Calculated properties

1. wurtzite BeO in P63mc, +2.25% shear strain between [1-100] and [11-20]: r2SCAN+D3(BJ)-ATM static dielectric constant 6.9 [expt.: unstrained BeO (P63mc): static permittivity 6.5 (298 K)]
2. rubidium beryllium arsenide RbBe4As3 in P4/mmm: PBEsol (remark: doubtful) static dielectric constant 15.5
3. Au1 Br1 O2 Sr2 in R-3m, on the lattice of Sr2AgO2Br: PBEsol static dielectric constant 8.5
4. bismuth gallium oxide BiGaO3 in Cm: PBEsol static dielectric constant 48.5
5. Cs1 Po4 Rb2 Ta1 in I-42m: r2SCAN+D3(BJ) static dielectric constant 8.6
6. C1 Cu1 N1 Se1 in P63mc: r2SCAN+D3(BJ) static dielectric constant 5.4
7. magnesium molybdenum nitride MgMoN2 in P63/mmc: r2SCAN+D3(BJ) static dielectric constant 15.0
8. Ca3SiO5 in P-43m: LDA static dielectric constant 9.9
9. beryllium silver titanium selenide BeAg2TiSe4 in I-42m: PBEsol (remark: doubtful) static dielectric constant 14.0
10. lithium rhodium sulfide LiRhS2 in R-3m: PBEsol (remark: doubtful) static dielectric constant 29.4
11. K2NiF4-type Ca2SiO4, +2% biaxial strain in the (100) plane, other dimensions held: r2SCAN+D4 static dielectric constant 17.1
12. Mg8 O1 Te7 in P3m1: PBEsol (remark: doubtful) static dielectric constant 9.8
13. Br1 Cl3 Pd1 Tl2 in Amm2, +1.6% uniaxial strain along [001], other dimensions held: PBEsol static dielectric constant 13.3
14. ZnTiN2 in I-42d: PBEsol static dielectric constant 15.3
15. zinc-blende AlAs in F-43m, +1.5% uniaxial strain along [110]: r2SCAN static dielectric constant 10.3 [expt.: unstrained AlAs (zincblende, F-43m): static permittivity 10.16]
16. zinc-blende ZnS in F-43m: PBEsol+U+D3(BJ)-ATM static dielectric constant 8.5 [expt.: static permittivity 8.3 (sphalerite, mineral)]
17. Ag5 Ba2 La1 S1 Se5 in Cm, -1% biaxial strain in the (010) plane: PBEsol static dielectric constant 15.8
18. corundum-type Ga2O3, +1.5% uniaxial strain along [1-100]: r2SCAN static dielectric constant 14.5 [expt.: Ga2O3 (alpha, corundum, R-3c): static permittivity 18.01 (film, along c, 300 K, infrared ellipsometry with LST relation)]
19. Ge3 Se8 Sn1 in C2: r2SCAN static dielectric constant 9.4
20. indium gallium aluminum phosphide In2GaAlP4 in Cm, -1.2% biaxial strain in the (100) plane: PBEsol (remark: doubtful) static dielectric constant 12.6
21. strontium thorium fluoride SrThF6 in Fm-3m: r2SCAN+D3(BJ) static dielectric constant 5.0
22. Sr2Ca4TeS5 in C2: PBEsol static dielectric constant 13.0
23. strontium hafnium oxide SrHfO3 in R3c, on the lattice of SrTiO3: r2SCAN static dielectric constant 33.9 [expt.: unstrained SrHfO3 (Pnma): static permittivity 31 (ceramic, at 1 MHz)]
24. rubidium indium thallium selenide RbIn2TlSe4 in P-6m2, -1% biaxial strain in the (10-10) plane: PBEsol (remark: doubtful) static dielectric constant 20.2
25. C1 Li1 N1 S1 in R3m: r2SCAN static dielectric constant 3.9
26. LaAuSe2 in C2/m: PBEsol (remark: doubtful) static dielectric constant 17.4
27. Al5 As1 N2 P2 in I-4m2, at 3 GPa: LDA static dielectric constant 12.3
28. P3 Sb1 Si1 Sn1 Zn2 in P1: PBEsol (remark: doubtful) static dielectric constant 15.8
29. Be1 Hg1 Mg2 Te6 Zn2 in C2, +6.75% shear strain between [100] and [010]: r2SCAN static dielectric constant 10.8
30. SrIn2SnO6 in R3: PBEsol static dielectric constant 12.7
31. Al4 C1 O4 in Cmc21, +1% biaxial strain in the (001) plane, other dimensions held: r2SCAN static dielectric constant 6.0
32. C6 Si5 Sn1 in P3m1: r2SCAN+D3(BJ) static dielectric constant 10.4